We ran rev-vdW-DF2 on the Mo_Te× defect (site 3 of 4) in orthorhombic WMo3Te8 (tungsten molybdenum telluride) (Pmm2) (24-atom supercell, elemental reference states) and found that its defect formation energy is 4.15 eV. When the V_O× defect (3-fold site) in trigonal Cu2CdSnO4 (copper cadmium tin oxide) (P312) (24-atom supercell, elemental reference states) is calculated with r2SCAN (remark: doubtful: it includes the strain energy of another functional's geometry), the defect formation energy is 3.69 eV. We ran PBE on monoclinic NaLi3S6 (sodium lithium sulfide) (Cm) (remark: doubtful) and found that its electron effective mass m* is 0.38 m_e. When the V_O× defect in MgO (magnesium oxide) (54-atom simulation cell, O-rich chemical potentials) is calculated with LDA, the defect formation energy is 7.56 eV. When a neutral Sb-on-Al antisite in Al4Sb3As (P-43m) (32-atom cell) is calculated with PBE, the average nearest-neighbor outward relaxation at the defect site is 0.264 Å and the largest atomic shift in the host crystal is 0.440 Å. When the (001) surface plane of rutile SnO2 (6.4 Å thick film) is calculated with PBEsol, the specific surface energy is 1.83 J/m^2. We ran PBEsol on tetragonal SrCaTi2O6 (strontium calcium titanium oxide) (I-42m) (remark: doubtful: the cell and its end members may not have kept one structure) and found that its mixing energy relative to CaTiO3 and SrTiO3 in the I4/mcm structure is 6.340 meV atom⁻¹. When the Br_Se defect (next to 3 Bi) in a sheet of Bi3SbSe3Te3 (on 1 of 6 sublattice sites) is calculated with r2SCAN, the ΔE_sub is 0.08 eV. When cubic CeTe (cerium telluride) (Pm-3m) is calculated with MACE-MPA-0 (machine-learned potential), the volume is 28.9 Å³/atom. When CeTe (Fm-3m) is measured, the volume is 31.95 Å³/atom (diffraction). When the Sn_Sb defect (site 6 of 6) in trigonal Ga5AlSb6 (gallium aluminum antimonide) (P3m1) (on 1 of 18 sublattice sites) is calculated with r2SCAN, the calculated largest gap near E_F is 0.324 eV and the calculated HOMO-LUMO energy gap ΔE_HL is 0.000 eV. We ran LDA on ilmenite CdSnO3 (R-3) and found that its a-axis lattice constant is 5.438 Å, its lattice constant c is 14.73 Å, its calculated density is 7.370 g/cm3, its mean nearest-neighbour (NN) spacing is 2.072 Å and its minimum distance between any two atoms is 2.041 Å. When CdSnO3 (R-3) is measured, a = 5.453, c = 14.96 Å (ilmenite, 298 K). When CdSnO3 (perovskite type, Pnma) is measured, the density is 7.615 g/cm³ (X-ray cell volume). When the V_Zn× defect in tetragonal ZnS (zinc sulfide) (I-4m2) (32-atom supercell at -1.2% (001) epitaxial strain) is calculated with PBE (remark: doubtful: the moment doesn't fit the electron count, so bands are partly filled on this k-mesh), the calculated largest gap near E_F is 2.033 eV and the calculated HOMO-LUMO energy gap ΔE_HL is 0.000 eV. Measurements on undoped ZnS (sphalerite, F-43m) find a band gap of 3.6 eV (at Γ). When the (010) surface plane of orthorhombic W3Mo intermetallic (Cmmm) (8.9 Å thick film) is calculated with PET-MAD-S 1.6 (machine-learned potential), the specific surface energy is 3.39 J/m^2. We ran SevenNet-0 (machine-learned potential) on rhombohedral Lu3ScGa2Al2O12 (R3) and found that its volume is 10.9 Å³/atom. We ran PBEsol on the N_C defect (site 2 of 2) in zeta-Nb4C3 (on 1 of 12 sublattice sites) and found that its a-axis lattice constant is 3.123 Å, its lattice constant c is 30.31 Å, its average nearest-neighbor distance at the 6-coordinate dopant site is 2.251 Å and its relative change in mean atomic volume is -0.180 %. When orthorhombic ThReB4 (thorium rhenium boride) (Cmmm) is calculated with PBEsol, the volume is 10.9 Å³/atom.